hexagonal MnInO3 (P63cm): theory against experiment

Highest zone-center phonon (calculated without LO-TO splitting): calculated: r2SCAN+U 731 cm⁻¹ | expt.: 680 cm⁻¹ (hexagonal ferroelectric P6_3cm, 10 K, polarised Raman spectroscopy)
Lattice constant a: calculated: PBE+U 6.007 Å | expt.: 5.891 Å (hexagonal manganite, single crystal, 296 K, single-crystal X-ray diffraction)
Lattice constant c: calculated: PBE+U 11.62 Å | expt.: 11.48 Å (single crystal, 10 K, synchrotron single-crystal X-ray diffraction); 11.48 Å (hexagonal); 11.483 Å (hexagonal manganite, 300 K, neutron powder diffraction); 11.482 Å (hexagonal manganite, single crystal, 296 K, single-crystal X-ray diffraction)